Calculated properties

Within PBE0, CrB-type NiB is found to have an E$_{form}$ of -0.23 eV/atom. Experiment gives it a formation enthalpy of -46.4 kJ/mol (orthorhombic, 298 K).
LaOs4Sb12 (space group Im-3) was studied in BLYP, where its E$_{form}$ equals -0.09 eV/atom.
Within PBE, CaGeO$_{3}$ perovskite (space group #62) is found to have an E$_{form}$ of -2.21 eV/atom. Experiment gives CaGeO3 (P-1) a formation enthalpy of -1280 kJ/mol (298 K, thermochemical tables).
tetragonal ZrAu$_{2}$ (space group #139) was studied in r2SCAN, where its E$_{form}$ equals -0.64 eV/atom.
Within PBEsol, CsCl-type TlBr (space group Pm-3m) is found to have an E$_{form}$ of -0.77 eV/atom. When it is measured, the formation enthalpy is -172.7 kJ/mol (298 K).
Within HSEsol, CaC2-type LuC$_{2}$ is found to have an E$_{form}$ of -0.20 eV/atom. Experimentally, it has a formation enthalpy of -117 kJ/mol (298 K).
monoclinic LiSrBO$_{3}$ (space group #14) was studied in revPBE, where its E$_{form}$ equals -2.52 eV/atom.
Within BLYP, zinc blende MgS is found to have an E$_{form}$ of -1.64 eV/atom. As measured, MgS (Fm-3m) has a formation enthalpy of -347 kJ/mol (298 K).